{"compound": "trigonal Pt2Al3", "space_group": "P-3m1", "system": "at 5 GPa", "method": "MACE-MPA-0 (machine-learned potential)", "mean atomic volume [Å³/atom]": 16}
{"compound": "rhombohedral CaBi2SnO6", "space_group": "R-3", "method": "DFT-PBE", "mean atomic volume [Å³/atom]": 16}
{"compound": "orthorhombic ordered Si0.5Ge0.5", "space_group": "Pmma", "method": "DFT-PBE", "mean atomic volume [Å³/atom]": 22}
{"compound": "fluorite-type lead fluoride", "method": "DFT-PBE", "mean atomic volume [Å³/atom]": 18, "lab value": "volume 17.38 Å³/atom (diffraction)"}
{"compound": "RuCoSi4", "space_group": "R-3m", "method": "PET-OMat-S (machine-learned potential)", "mean atomic volume [Å³/atom]": 14}
{"compound": "monoclinic TaNbO5", "space_group": "P2/m", "system": "-0.75% biaxial strain in the (001) plane", "method": "DFT-PBEsol", "mean atomic volume [Å³/atom]": 14}
{"compound": "tetragonal scandium phosphate (ScPO4)", "space_group": "I-4", "method": "PBE+D3(BJ)-ATM", "mean atomic volume [Å³/atom]": 20, "lab value": "ScPO4 (I41/amd): volume 10.43 Å³/atom (diffraction)"}
{"compound": "tetragonal SnPbO2", "space_group": "P4mm", "system": "-4.5% biaxial strain in the (001) plane", "method": "PBE+D3(BJ)", "mean atomic volume [Å³/atom]": 18}
{"compound": "TiGeO4", "space_group": "P-421m", "method": "rigid-ion Morse (force field)", "mean atomic volume [Å³/atom]": 10}
{"compound": "trigonal ordered W0.5Mo0.5S1.5Se0.5", "space_group": "P3m1", "system": "+0.5% biaxial strain in the (0001) plane", "method": "GFN1-xTB (tight binding)", "mean atomic volume [Å³/atom]": 18}
{"compound": "tetragonal Ti2AgCu", "space_group": "P4mm", "system": "+0.75% biaxial strain in the (001) plane", "method": "DFT-PBE", "mean atomic volume [Å³/atom]": 16}
{"compound": "AlB3N4", "space_group": "Pmm2", "method": "GFN1-xTB (tight binding)", "remark": "doubtful: it relaxed to a cell whose proportions differ from the given one's by over 8%", "mean atomic volume [Å³/atom]": 11}
{"compound": "hexagonal SnZn2O3", "space_group": "P6_3mc", "method": "DFT-PBEsol", "mean atomic volume [Å³/atom]": 14}
{"compound": "WMoS2Se2", "space_group": "P-6m2", "system": "-0.5% biaxial strain in the (0001) plane", "method": "r2SCAN+D3(BJ)", "mean atomic volume [Å³/atom]": 19}
{"compound": "orthorhombic LiMg14Ga", "space_group": "Amm2", "method": "SevenNet-0 (machine-learned potential)", "mean atomic volume [Å³/atom]": 22}
{"compound": "tetragonal TiWO5", "space_group": "I4mm", "system": "at 1.5 GPa", "method": "PET-MAD-S 1.6+D3(BJ) (machine-learned potential)", "mean atomic volume [Å³/atom]": 17}
{"compound": "IrCoGe", "space_group": "P63/mmc", "system": "at 6 GPa", "method": "DFT-PBEsol", "mean atomic volume [Å³/atom]": 12}
{"compound": "klockmannite copper(II) selenide", "method": "PET-OMat-S (machine-learned potential)", "mean atomic volume [Å³/atom]": 20, "lab value": "volume 19.31 Å³/atom (diffraction)"}
{"compound": "double perovskite Ba2NaReO6", "method": "DFT-PBE", "mean atomic volume [Å³/atom]": 15, "lab value": "volume 14.18 Å³/atom (diffraction)"}
{"compound": "monoclinic ordered In0.25Al0.25Ga0.5As0.5P0.5", "space_group": "Pm", "method": "DFT (LDA)", "mean atomic volume [Å³/atom]": 22}
{"compound": "NiAs-type barium oxide", "method": "DFT-r2SCAN", "mean atomic volume [Å³/atom]": 21}
{"compound": "tetragonal ordered Sc0.25Ga0.5Al0.25N", "space_group": "P-42m", "method": "MACE-MPA-0+D3(BJ) (machine-learned potential)", "mean atomic volume [Å³/atom]": 12}
{"compound": "tetragonal ordered CdS0.5Se0.5", "space_group": "P4/mmm", "system": "started as P4/mmm", "method": "TPSS", "mean atomic volume [Å³/atom]": 22}
{"compound": "beta-molybdenum disilicide", "method": "DFT-PBEsol", "mean atomic volume [Å³/atom]": 13, "lab value": "MoSi2 (I4/mmm): volume 13.42 Å³/atom (diffraction)"}
{"compound": "anatase TiO2", "space_group": "I41/amd", "system": "-1.5% uniaxial strain along [001]", "method": "rev-vdW-DF2", "mean atomic volume [Å³/atom]": 11, "lab value": "unstrained TiO2 (I41/amd): volume 11.17 Å³/atom (diffraction)"}
{"compound": "spinel magnesium indium selenide", "method": "DFT-PBE", "mean atomic volume [Å³/atom]": 27}
{"compound": "tetragonal TiVZn6", "space_group": "P4/mmm", "system": "+1.5% uniaxial strain along [110]", "method": "DFT-PBE", "mean atomic volume [Å³/atom]": 15}
{"compound": "B2 NiMn", "space_group": "Pm-3m", "system": "-1.5% uniaxial strain along [111]", "method": "revPBE", "mean atomic volume [Å³/atom]": 13, "lab value": "unstrained NiMn (Pm-3m): volume 13.23 Å³/atom (diffraction)"}
{"compound": "Cd5SeTe4", "space_group": "R3m", "method": "bond-order (force field)", "mean atomic volume [Å³/atom]": 33}
{"compound": "orthorhombic Ba2SrTi3O9", "space_group": "Pmm2", "method": "DFT-PBE", "mean atomic volume [Å³/atom]": 13}
{"compound": "monoclinic ordered IrNi3Ge0.5Si1.5", "space_group": "Pm", "method": "SevenNet-l3i5 (machine-learned potential)", "mean atomic volume [Å³/atom]": 12}
{"compound": "trigonal Hf2ZrMoN4", "space_group": "P3m1", "system": "+1.6% uniaxial strain along [11-20]", "method": "PET-OMAD-S (machine-learned potential)", "mean atomic volume [Å³/atom]": 11}